Computed values

MACE-MPA-0 (machine-learned potential) predicts that Al2BiSbTe4 (P2/m) (at 3 GPa) (remark: without LO-TO splitting) has a maximum zone-center phonon frequency (no LO-TO splitting) of 256 1/cm. MACE-MPA-0 (machine-learned potential) gives Hg<sub>4</sub>ZnS<sub>4</sub>Se (R3m) (remark: without LO-TO splitting) a maximum zone-center phonon frequency (no LO-TO splitting) of 281 1/cm. rVV10 gives Bi2Te3-type In<sub>2</sub>Te<sub>3</sub> (+3% uniaxial strain along [11-20]) (remark: without LO-TO splitting) a maximum zone-center phonon frequency (no LO-TO splitting) of 130 1/cm. PET-OMat-S (machine-learned potential) predicts that Cu2Al7 (P-31m) (remark: without LO-TO splitting) has a maximum zone-center phonon frequency (no LO-TO splitting) of 346 1/cm. r2SCAN gives strontium bismuth sulfide (SrBi<sub>2</sub>S<sub>6</sub>) (P-31m) (+2% uniaxial strain along [1-100]) (remark: without LO-TO splitting) a maximum zone-center phonon frequency (no LO-TO splitting) of 301 1/cm. PBEsol predicts that Na<sub>2</sub>HgBr<sub>3</sub>Cl (Cm) (remark: without LO-TO splitting) has a maximum zone-center phonon frequency (no LO-TO splitting) of 250 1/cm. LDA gives TaNiCuAl (F-43m) (remark: without LO-TO splitting) a maximum zone-center phonon frequency (no LO-TO splitting) of 294 1/cm. r2SCAN predicts that TaO (Fm-3m) (remark: without LO-TO splitting) has a maximum zone-center phonon frequency (no LO-TO splitting) of 203 1/cm. GFN1-xTB (tight binding) gives W (P6/mmm) (remark: without LO-TO splitting) a maximum zone-center phonon frequency (no LO-TO splitting) of 201 1/cm. In experiments on MgSiO3 (R-3), the highest zone-centre phonon is 802 cm⁻¹ (powder, 293 K, Raman spectroscopy). r2SCAN predicts that LiNbO3-type MgSiO<sub>3</sub> (remark: without LO-TO splitting) has a maximum zone-center phonon frequency (no LO-TO splitting) of 859 1/cm. PBEsol predicts that the V-Ir-Ga compound V<sub>2</sub>Ir<sub>3</sub>Ga (P4/mmm) (remark: without LO-TO splitting) has a maximum zone-center phonon frequency (no LO-TO splitting) of 320 1/cm. PBEsol gives Cu<sub>2</sub>CdSiS<sub>2</sub>Te<sub>2</sub> (C2) (+2% uniaxial strain along [001], other dimensions held) (remark: without LO-TO splitting) a maximum zone-center phonon frequency (no LO-TO splitting) of 446 1/cm.